First-principles data

ZnSiN2 (space group R3m)
functional: PBEsol
remark: without LO-TO splitting
highest Γ-point phonon frequency: 999 1/cm

SrY (space group Cmmm)
functional: r2SCAN
remark: doubtful
density of states N(E) averaged over approximately EF ± 0.4 eV: 1.581 states/eV per atom

Sr2ScNbO6 (space group Amm2)
functional: LDA
lattice constant a: 8.001 Å
lattice constant b: 5.664 Å
unit cell dimension c: 5.687 Å
calculated density: 5.272 g/cm^3
⟨dNN⟩: 2.082 Å

PtNiSi (space group F-43m)
functional: WC
density of states N(E) averaged over approximately EF ± 0.2 eV: 0.598 states/eV per atom
mean carrier speed at the Fermi energy: 6.748 10⁵ m/s

KTaO3 (space group Pm-3m), -3% uniaxial strain along [111]
functional: rVV10
remark: doubtful
direction-averaged hole mass mh (harmonic mean): 1.518 mₑ

rhombohedral SbI3, -0.5% (0001) biaxial strain
functional: HSE06@PBE
computed electronic band gap: 2.59 eV
experimental value: unstrained SbI3 (R-3): band gap = 2.1 eV (single crystal, 295 K, optical absorption)

ceria (CeO2) (space group Fm-3m)
functional: LDA
calculated density: 7.412 g/cm^3
⟨dNN⟩: 2.322 Å
lattice constant a: 5.363 Å
closest interatomic contact involving cerium: 2.322 Å
experimental value: density = 7.3 g/cm³ (given as specific gravity), a = 5.41 Å (fluorite, X-ray diffraction)

Heusler MnRh2Sn (space group Fm-3m)
functional: PBEsol
density of states N(E) averaged over approximately EF ± 0.2 eV: 0.497 states/eV per atom
mean carrier speed at the Fermi energy: 4.158 10⁵ m/s
spin polarization P close to the Fermi level: 5.68 %
maximum site-projected spin moment: 3.727 Bohr magnetons

Zn3S2Se (space group Cm)
functional: Stillinger-Weber (force field)
volume per atom: 21.0 A^3/atom

TaNbSb2 (space group Imm2)
functional: PET-MAD-S 1.6 (machine-learned potential)
compression modulus: 119 GPa

ordered Sn0.5Ge1.5SiN4 (space group Imm2)
functional: SCAN
remark: doubtful
direction-averaged hole mass mh (harmonic mean): 0.913 mₑ

SnZnSe2, sheet, on the lattice of SnZnS2
functional: PBE
remark: doubtful
VBM depth below vacuum: 4.62 eV

NbMo (space group Cmmm)
functional: LAK
formation energy per atom: -0.07 eV/atom

HfPtSi (space group F-43m)
functional: PBEsol
C44: 88.86 GPa
νH: 0.319
aggregate compressional wave velocity VP: 4.754 km/s
transverse elastic wave velocity in the polycrystal: 2.454 km/s
Debye temperature from elastic constants: 309.6 K

tetragonal Sr2MgWO6
functional: mBJ
remark: doubtful
CBM effective mass: 1.80 mₑ

BeSnAs2 (space group R3m)
functional: HSE03
computed electronic band gap: 0.48 eV

ZrMoN2 (space group P-6m2), uniaxially strained by +1% along [1-100]
functional: PBE
volume per atom: 11.1 A^3/atom

MoNbRu2 (space group I4/mmm), +3.6% shear strain between [001] and [110]
functional: PBE
density of states N(E) averaged over approximately EF ± 0.2 eV: 1.227 states/eV per atom
mean carrier speed at the Fermi energy: 4.405 10⁵ m/s
strain energy: 6.911 meV per atom
τ_shear: 3.779 GPa

Sn2N (space group I4_1/amd)
functional: PBE+D3(BJ)
softest optical mode frequency at q = 0 (negative if unstable): -182.2 1/cm

Pb2SnZrO6 (space group P4/mmm)
functional: HSE06@PBE
computed electronic band gap: 3.58 eV

Ru11Co (space group Pmm2)
functional: rVV10
total magnetic moment per atom: 0.06 Bohr magnetons per atom

ordered HgS0.2Te0.8 (space group R3m)
functional: LDA
formation energy per atom: -0.15 eV/atom

rhombohedral BiAlO3, -1% (0001) biaxial strain
functional: PBEsol
CBM effective mass: 0.39 mₑ

Fe5Co3Ni2 (space group Cmmm)
functional: MACE-MPA-0 (machine-learned potential)
remark: doubtful: it relaxed to a cell whose proportions differ from the given one's by over 8%
formation energy per atom: -0.01 eV/atom

ordered Sn0.25Si0.5Ge0.25O2 (space group P1)
functional: r2SCAN
CBM effective mass: 0.61 mₑ

β-GaS, P63/mmc starting geometry
functional: r²SCAN+D3(BJ)
computed electronic band gap: 1.89 eV
experimental value: band gap = 2.53 eV (beta polytype, hexagonal, 300 K, photomodulated reflectance)

Cd4PTe2Br (space group Pmm2), +1.6% uniaxial strain along [100]
functional: PBE
computed electronic band gap: 0.32 eV

Mg2Gd2Al (space group Fdd2)
functional: PBE+U
maximum site-projected spin moment: 7.140 Bohr magnetons

Pb2SnTiO6 (space group P4/mmm)
functional: HSEsol
computed electronic band gap: 3.30 eV

CaCd2ZnO4 (space group Pm)
functional: PBE
min. O–1NN distance: 1.978 Å
longest O bond length in the first coordination shell: 2.307 Å

GeZrO4 (space group P2_1/m), uniaxially strained by +1% along [010]
functional: PBE
lattice constant a: 5.633 Å
lattice constant b: 3.752 Å
unit cell dimension c: 7.044 Å
calculated density: 5.214 g/cm^3
⟨dNN⟩: 1.857 Å
min. Zr–1NN distance: 1.934 Å

ordered HfS1.75Se0.25 (space group R3m)
functional: PBE
computed electronic band gap: 0.56 eV